Computed values

formula; space group; case; experiment; functional; remark; result
CdAgPO4; Cmcm, orthorhombic; -1% (001) biaxial strain; -; PBEsol; -; atomic volume 12.3 Å³/atom
MoReTe4; P-6m2, hexagonal; -; -; r2SCAN; -; "D(E) averaged from about 0.2 eV below to about 0.2 eV above EF 0.314 states/eV per atom; degree of spin polarisation around EF 79.04 %; highest spin magnetic moment among all atomic sites 0.902 μB"
ZrSi4Ge5; I-4m2, tetragonal; -; -; PBEsol; -; atomic volume 22.5 Å³/atom
Hf2NbMo2C5; I4/mmm; -; -; PBE; -; atomic volume 11.4 Å³/atom
ordered Sn0.25Si0.25Ge0.5; I-42d, tetragonal; +1% axial strain in the [001] direction; -; PET-MAD-S 1.6 (machine-learned potential); -; "strain energy per atom 0.519 meV/atom; uniaxial normal stress (compression negative) 0.680 GPa"
ordered InGa0.5Al0.5O3; P-6m2, hexagonal; +1% axial strain in the [0001] direction; -; HSE06@PBE; -; computed minimum vertical band gap 3.454 eV
GeSb2Se2Te2; -; two-dimensional structure; -; LDA; doubtful; ionisation energy 5.86 eV
ordered Hf0.5Zr0.5MoO4; C222, orthorhombic; -; -; PBEsol; -; atomic volume 13.4 Å³/atom
Na2NiAs2; Cmcm, orthorhombic; -; -; PBE; -; computed E_gap 0.00 eV
B27-titanium monoboride; -; -; -; r2SCAN; -; D(E) averaged from about 0.2 eV below to about 0.2 eV above EF 0.449 states/eV per atom
indium antimonide-I; -; -1% axial strain in the [001] direction; unstrained InSb (zincblende, F-43m): highest zone-centre phonon 179.6 cm⁻¹ (300 K, polarized micro-Raman); PBE; without LO-TO splitting; highest phonon wavenumber at q = 0 (without LO–TO splitting) 167 cm-1
Mo3ReS5Se3; Pm; -; -; GFN1-xTB (tight binding); doubtful: it relaxed to a cell whose proportions differ from the given one's by over 8%; frequency of the lowest Γ-point optical mode (negative values denote imaginary frequencies) 15.92 cm-1
Ruddlesden–Popper Li2SrNb2O7; I4/mmm, tetragonal; +1.5% axial strain in the [001] direction; -; PBE; -; "directionally averaged hole effective mass (harmonic mean) 1.775 m₀; strain energy per atom 0.481 meV/atom; uniaxial normal stress (compression negative) 1.151 GPa"
Fe2IrCo; Cmmm, orthorhombic; -; -; PBE; -; computed E_gap 0.00 eV
TiMoRu2; P4/mmm, tetragonal; -; -; PBE; -; atomic volume 14.8 Å³/atom
4H-SiC; P63mc; +0.75% biaxial strain in the (0001) plane; unstrained SiC (4H, P63mc): band gap 3.2 eV (300 K); GW (G0W0 from PBE); -; computed E_gap 3.06 eV
Mg3PAs; Pmm2, orthorhombic; +3% (010) biaxial strain; -; SevenNet-l3i5 (machine-learned potential); -; atomic volume 24.2 Å³/atom
Pb2Se2VO8Cl; P21, monoclinic; under 4 GPa pressure; -; PBEsol; doubtful; directionally averaged hole effective mass (harmonic mean) 6.637 m₀
YSc2In2N5; I4/mmm, tetragonal; -; -; r2SCAN; -; atomic volume 12.7 Å³/atom
ordered W0.5Mo0.5S0.25Se1.75; Pm, monoclinic; +1.5% (001) biaxial strain; -; LDA; -; directionally averaged hole effective mass (harmonic mean) 0.821 m₀
hexagonal close-packed rhenium; -; under 5 GPa pressure; Re (P63/mmc) at ambient pressure: volume 14.71 Å³/atom (diffraction); PBE; -; atomic volume 14.8 Å³/atom
Ca2AlTaO6; P4/mmm, tetragonal; -; -; r2SCAN+D3(BJ); -; atomic volume 11.4 Å³/atom
ordered CdSe0.25Te0.75; P3m1, trigonal; +1% (0001) biaxial strain; -; PBEsol; -; electron band mass 0.05 m₀
ordered Cd0.8Hg0.2Te; Imm2, orthorhombic; +0.5% axial strain in the [100] direction; -; PBEsol; -; atomic volume 34.3 Å³/atom